Simulation summary

vdW-DF3-opt1 gives Ca2AuGa (Fm-3m) a D(E) averaged from about 0.2 eV below to about 0.2 eV above E_F of 0.542 states/eV per atom and a Fermi-surface average of v_F of 7.582 10⁵ m/s.
r2SCAN meta-GGA gives Mo2NbReSe8 (Pmm2) (+3% equibiaxial strain in (010)) a D(E) averaged from about 0.4 eV below to about 0.4 eV above E_F of 0.395 states/eV per atom.
DFT-LDA predicts that ordered InAs0.8Sb0.2 (I-4) (+1.2% [001]/[110] shear strain) has a calculated bandgap energy of 0.00 eV.
HSE06 hybrid DFT gives HgZnS2 (Pmn21) a volume of 22.7 Å3/atom.
DFT-LDA gives Ag2Al (Cmmm) a lowest optical-branch frequency at the BZ center (negative for an imaginary mode) of 71.62 cm-1.
optPBE-vdW gives V6RuCo (Pm-3) a D(E) averaged from about 0.2 eV below to about 0.2 eV above E_F of 0.908 states/eV per atom.
PET-OMAD-S+D3(BJ) (machine-learned potential) gives CuPS4 (P-1) a formation energy of -0.21 eV per atom.
PET-MAD-S 1.6 (machine-learned potential) predicts that β-molybdenum digermanide (+1.5% [001]/[100] shear strain) has a lowest optical-branch frequency at the BZ center (negative for an imaginary mode) of 182.0 cm-1.
DFT (PBEsol) predicts that potassium auride (KAu) (Fm-3m) (remark: without LO-TO splitting) has a highest-frequency Γ mode without LO–TO splitting of 98 cm-1.
PET-OMat-S (machine-learned potential) predicts that CaGa3Mg (I-4m2) has a VRH shear modulus G of 29.35 GPa, an aggregate Young's modulus Y (VRH) of 73.19 GPa, a single-crystal elastic constant C11 of 79.46 GPa, a single-crystal elastic constant C12 of 35.27 GPa, a single-crystal elastic constant C13 of 25.23 GPa and a single-crystal elastic constant C33 of 104.0 GPa.
MACE-MPA-0 (machine-learned potential) gives Ag4AlCa (F-43m) a VRH shear modulus G of 16.69 GPa, an aggregate Young's modulus Y (VRH) of 45.78 GPa, a single-crystal elastic constant C11 of 75.94 GPa, a single-crystal elastic constant C12 of 51.05 GPa, a single-crystal elastic constant C44 of 20.32 GPa and a Poisson's ratio (Hill) of 0.371.
r2SCAN meta-GGA gives BeCd2S4Se2Zn3 (P1) a hole effective mass m_h* harmonically averaged over directions of 0.429 m0, a frequency of the highest optical mode at Γ in the computed cell of 499.6 cm-1 and a ΔE_mix vs. Cmc21 Be2CdS2Se and Cmc21 Zn2CdS2Se of 5.094 meV/atom.
HSEsol gives Br4HgInSnTl (Cm) a m_e* of 0.31 m0.
HSE06 hybrid DFT gives Al7Ru (Pmmm) a volume of 15.3 Å3/atom.
DFT (PBEsol) gives Y6BiO12 (R-3) (-4.5% biaxial strain in the (11-20) plane) (remark: without LO-TO splitting) a highest-frequency Γ mode without LO–TO splitting of 671 cm-1.
DFT (PBEsol) gives ScPS2Se2 (C2) (remark: doubtful) a static dielectric constant of 14.8.
DFT (PBEsol) gives Ca4MgTe5 (Immm) (-1% equibiaxial strain in (001)) a static dielectric constant of 16.3.
PBEsol+D3 gives ordered Cd0.6Hg0.4S (R3m) (uniaxial strain ε = -3% along [0001]) a calculated bandgap energy of 0.41 eV.
SevenNet-0 (machine-learned potential) gives V3B2 (P4/mbm) a volume of 9.9 Å3/atom. Experimentally, it has a volume of 10.02 Å³/atom (diffraction).
DFT-LDA gives Ir2Si (Fm-3m) a bulk modulus B of 289 GPa.
PET-OMAD-S (machine-learned potential) predicts that La3Bi2S (Immm) has a volume of 31.8 Å3/atom.
HSE06 hybrid DFT gives Mg2Zn4TeSSe4 (C2/m) (remark: doubtful) a calculated lowest direct band-gap energy E_dir of 0.245 eV.
HSE06 hybrid DFT gives RbLiBr2 (Immm) (+0.75% uniaxial strain along [100]) a calculated bandgap energy of 5.41 eV.
r2SCAN+D3(BJ) gives 1T-HfSe2 (P-3m1) (-0.5% uniaxial strain along [11-20]) (remark: doubtful: two programs disagree under rev-vdW-DF2) a calculated bandgap energy of 0.76 eV. As measured, unstrained HfSe2 (P-3m1) has a band gap of 1.1 eV.